When cubic spinel AgIn5S8 [F-43m] is calculated with DFT-r2SCAN, the volume is 23.0 Å³ per atom.

We ran optB86b-vdW on Si2Se [Pmmn] and found that its volume is 22.0 Å³ per atom.

When orthorhombic Ga2RuY [Pnma] is calculated with DFT-PBEsol, the volume is 18.1 Å³ per atom.

When orthorhombic BS3Th4 [Cmmm] is calculated with DFT-r2SCAN, the volume is 23.4 Å³ per atom.

We ran DFT-r2SCAN on orthorhombic Ba3Li2Pb5 [Immm] and found that its volume is 34.3 Å³ per atom.

When greenockite (CdS) is calculated with r2SCAN+rVV10, the volume is 25.0 Å³ per atom. Measurements on it find a volume of 25.12 Å³/atom (diffraction).

When tetragonal Ge4LiOs [I4/mcm] is calculated with DFT-r2SCAN, the volume is 15.9 Å³ per atom.

When rhombohedral NaS2Tl [R-3m] is calculated with r2SCANh, the volume is 22.1 Å³ per atom.

When orthorhombic CuDy3O [Cmcm] is calculated with DFT-r2SCAN, the volume is 19.9 Å³ per atom.

We ran DFT-r2SCAN on cubic B12NaSr [Fm-3m] and found that its volume is 10.3 Å³ per atom.

We ran DFT-r2SCAN on PdAg2 [C2/m] and found that its volume is 16.4 Å³ per atom.

We ran DFT-r2SCAN on Sr2Pt8P [Amm2] and found that its volume is 18.6 Å³ per atom.

When Ti5Sn3 [P63/mcm] is calculated with r2SCAN+rVV10, the volume is 18.8 Å³ per atom. In the lab, Ti5Sn3 (P63/mcm) shows a volume of 19.13 Å³/atom (diffraction).

We ran DFT-r2SCAN on HoRhO3 [Pnma] and found that its volume is 11.3 Å³ per atom.

When monoclinic Nb5O15Sr3 [C2/m] is calculated with DFT-r2SCAN, the volume is 13.6 Å³ per atom.

We ran DFT-r2SCAN on rhombohedral C3Si2Ti5 [R-3m] and found that its volume is 12.3 Å³ per atom.

We ran HSE06+D3 on InSe [I4/mmm] and found that its volume is 23.7 Å³ per atom.

We ran DFT-r2SCAN on triclinic Hg4In3 [P-1] and found that its volume is 26.4 Å³ per atom.

When hexagonal AcIr3Zn2 [P6/mmm] is calculated with DFT-r2SCAN, the volume is 17.9 Å³ per atom.

We ran DFT-r2SCAN on LaPtBr [P213] and found that its volume is 29.7 Å³ per atom.

We ran DFT-r2SCAN on InGaN2 [I-42d] and found that its volume is 13.3 Å³ per atom.

When GdBiTe3 [R3m] is calculated with DFT-r2SCAN, the volume is 36.2 Å³ per atom.

We ran DFT-r2SCAN on Ba2Zn2Ge3 [C2/m] and found that its volume is 26.9 Å³ per atom.

We ran DFT-r2SCAN on orthorhombic Al3Au3Sr [Pmmn] and found that its volume is 19.7 Å³ per atom.

We ran r2SCAN+rVV10 on tetragonal Bi2CY4 [I4/mmm] and found that its volume is 26.4 Å³ per atom.

We ran DFT-r2SCAN on monoclinic O5Te2 [P2_1] and found that its volume is 14.2 Å³ per atom. When O5Te2 (P21) is measured, the volume is 13.85 Å³/atom (diffraction).

We ran r2SCANh on tetragonal AgCuGaInTe4 [I-4] and found that its volume is 30.4 Å³ per atom.

When ThCu3 [Cmcm] is calculated with DFT-r2SCAN, the volume is 16.9 Å³ per atom.

We ran r2SCAN+rVV10 on orthorhombic As2Ce3Sb [Immm] and found that its volume is 29.7 Å³ per atom.

When sulvanite Cu3NbSe4 is calculated with HSEsol, the volume is 22.4 Å³ per atom.

We ran DFT-r2SCAN on orthorhombic SbSnTi [Fddd] and found that its volume is 21.8 Å³ per atom. When it is measured, the volume is 21.56 Å³/atom (diffraction).

We ran r2SCAN+rVV10 on orthorhombic Cu3GaTe4 [Pmn2_1] and found that its volume is 25.7 Å³ per atom.